{"compound": "hexagonal Ti4NiGaN2", "space_group": "P-6m2, #187", "method": "BEEF-vdW", "volume [Å³/atom]": 12.6}
{"compound": "hexagonal close-packed Ni", "system": "+3% uniaxial deformation along [0001]", "method": "PBEsol", "lattice constant a [Å]": 2.428, "lattice constant c [Å]": 4.135, "density [g/cm³]": 9.231, "mean distance to the nearest neighbour [Å]": 2.428, "shortest distance from Ni to its first shell of neighbours [Å]": 2.428, "longest distance from Ni to its first shell of neighbours [Å]": 2.498, "experimental value": "unstrained Ni (cubic, Fm-3m): density 8.9 g/cm³ (293 K); unstrained Ni (α, hcp, P63/mmc): a = 2.49 Å"}
{"compound": "MoNi7", "space_group": "P-6m2", "method": "optB86b-vdW", "density of states within about 0.2 eV of the Fermi level [states/eV per atom]": 1.184}
{"compound": "tetragonal Sc2MnAgC", "space_group": "P4/mmm, #123", "method": "MACE-MPA-0 (machine-learned potential)", "shear modulus (Hill average) [GPa]": 47.18, "Young's modulus (Hill average) [GPa]": 116.9, "Poisson's ratio (Hill average)": 0.238, "longitudinal speed of sound in a polycrystal [km/s]": 4.970, "transverse speed of sound in a polycrystal [km/s]": 2.913, "elastic Debye temperature [K]": 383.1}
{"compound": "orthorhombic BaPbZr2O6", "space_group": "Pmm2, #25", "method": "SevenNet-l3i5 (machine-learned potential)", "shear modulus (Hill average) [GPa]": 62.04, "Young's modulus (Hill average) [GPa]": 159.7, "Poisson's ratio (Hill average)": 0.287, "longitudinal speed of sound in a polycrystal [km/s]": 5.553, "transverse speed of sound in a polycrystal [km/s]": 3.036, "elastic Debye temperature [K]": 405.4}
{"compound": "trigonal CsPO2", "space_group": "P3121, #152", "method": "r²SCAN", "density [g/cm³]": 3.498, "mean distance to the nearest neighbour [Å]": 1.917, "lattice constant a [Å]": 6.340, "lattice constant c [Å]": 8.015, "mean distance from the P site to its 2 nearest neighbours [Å]": 1.508}
{"compound": "LaSc6InN8", "space_group": "C2/m", "method": "PBE0", "theoretical band gap [eV]": 1.36}
{"compound": "trigonal IrNi3Co6Al2", "space_group": "P3m1, #156", "method": "r²SCAN", "magnetic moment [μB/atom]": 1.00}
{"compound": "Co2RuNi2Al5", "space_group": "P4mm", "method": "SevenNet-l3i5 (machine-learned potential)", "bulk modulus [GPa]": 180}
{"compound": "trigonal PbSb2O6", "space_group": "P-31m, #162", "system": "at p = 2.5 GPa", "method": "r²SCAN", "theoretical smallest direct gap [eV]": 2.883}
{"compound": "Eu2H3Cl", "space_group": "P-3m1", "system": "+1.6% biaxial strain in the (0001) plane", "method": "GAM", "magnetic moment [μB/atom]": 2.33}
{"compound": "rhombohedral Cu3VSSe3", "space_group": "R3m, #160", "method": "r²SCAN", "bulk modulus [GPa]": 42}
{"compound": "hexagonal LuAuSi", "space_group": "P-6m2, #187", "system": "+2.25% uniaxial deformation along [0001]", "method": "HSE06", "density of states within about 0.2 eV of the Fermi level [states/eV per atom]": 0.218}
{"compound": "tetragonal KCaTi2O6", "space_group": "P4/mmm, #123", "method": "PBEsol", "density of states within about 0.2 eV of the Fermi level [states/eV per atom]": 0.439}
{"compound": "trigonal Ba2CoZnO2S2", "space_group": "P3m1, #156", "method": "B3PW91", "reflectance at 589 nm [%]": 12.03, "refractive index at 589 nm": 2.062, "extinction coefficient at 589 nm": 0.000, "refractive index at 193 nm": 2.547, "extinction coefficient at 193 nm": 0.310}
{"compound": "monoclinic Co3NiAl2", "space_group": "Cm, #8", "system": "(100) biaxial strain, ε = +0.8%", "method": "r²SCAN", "volume [Å³/atom]": 11.8}
{"compound": "trigonal Ti3Mn5Co3Zn", "space_group": "P3m1, #156", "method": "r²SCAN", "remark": "doubtful", "density of states within about 0.4 eV of the Fermi level [states/eV per atom]": 0.949, "spin polarisation near the Fermi level [%]": -14.16, "largest spin moment on one atom [μB]": 2.446}
{"compound": "orthorhombic Ag12CuAu", "space_group": "Cmmm, #65", "system": "+1% uniaxial deformation along [100]", "method": "GFN1-xTB (tight binding)", "energy relative to the unstrained cell [meV/atom]": 0.179, "uniaxial stress, positive in tension [GPa]": 0.432}
{"compound": "Ni2GeO4", "space_group": "Fd-3m", "system": "+3% uniaxial strain along [110]", "method": "LDA+U", "largest spin moment on one atom [μB]": 1.763, "experimental value": "unstrained Ni2GeO4 (cubic, Fd-3m): ordered moment 2.2 μB (for Ni, 4.2 K)"}
{"compound": "orthorhombic CuW3", "space_group": "Immm, #71", "method": "r²SCAN", "density of states within about 0.2 eV of the Fermi level [states/eV per atom]": 0.638, "mean Fermi velocity [10⁵ m/s]": 4.145}
{"compound": "rhombohedral CaBi2ZrO6", "space_group": "R3, #146", "method": "MS2", "median energy of the optical transitions [eV]": 6.098}
{"compound": "MoSe2", "space_group": "C2/m", "method": "r²SCAN+rVV10", "bulk modulus [GPa]": 46, "experimental value": "MoSe2 (P63/mmc): bulk modulus 45.7 GPa"}
{"compound": "hexagonal SrNiO3", "method": "PBEsol+U", "theoretical smallest direct gap [eV]": 1.681}
{"compound": "wurtzite InSb", "method": "revTPSS", "volume [Å³/atom]": 35.1, "experimental value": "InSb (F-43m): volume 34.12 Å³/atom (diffraction)"}
{"compound": "orthorhombic Cs2TiI3Cl3", "space_group": "Fmm2, #42", "method": "LDA", "hole mass (harmonic mean over directions) [m_e]": 0.726}
{"compound": "SrMg5Ge2O", "space_group": "Cm", "method": "LDA", "density of states within about 0.2 eV of the Fermi level [states/eV per atom]": 0.261}
{"compound": "SiCl2F3I", "space_group": "Cmce", "method": "r²SCAN+rVV10", "formation energy [eV/atom]": -2.01}
{"compound": "orthorhombic Ti3SiGe", "space_group": "Cmcm, #63", "method": "optPBE-vdW", "volume [Å³/atom]": 16.9}
{"compound": "tetragonal Zn4Cu3", "space_group": "I4/mmm, #139", "method": "PBEsol", "volume [Å³/atom]": 12.6}
{"compound": "tetragonal W4SiC", "space_group": "P4/mcc, #124", "method": "PBEsol", "volume [Å³/atom]": 13.1}
{"compound": "delafossite YCuO2", "space_group": "R-3m, #166", "method": "HSE06+BSE", "binding energy of the lowest direct exciton [eV]": 0.934, "energy of the lowest bright exciton [eV]": 3.462, "refractive index at 589 nm with excitons": 2.353}
{"compound": "monoclinic Zr2S3", "space_group": "C2/m, #12", "system": "-1.5% uniaxial deformation along [100]", "method": "r²SCAN", "reflectance at 589 nm [%]": 32.60, "refractive index at 589 nm": 1.411, "extinction coefficient at 589 nm": 1.600, "refractive index at 193 nm": 2.274, "extinction coefficient at 193 nm": 1.705}